{"compound": "cubic Laves phase HoIr2", "method": "r²SCAN, at 300 K with vibrations", "phonon-corrected volume V at 300 K from the r2SCAN meta-GGA [Å³/atom]": 17.75, "experimental value": "volume 17.60 Å³/atom (diffraction)"}
{"compound": "AgInS2", "space_group": "R-3m", "method": "r²SCAN, at 300 K with vibrations", "phonon-corrected volume V at 300 K from the r2SCAN meta-GGA [Å³/atom]": 20.35, "experimental value": "volume 19.76 Å³/atom (diffraction)"}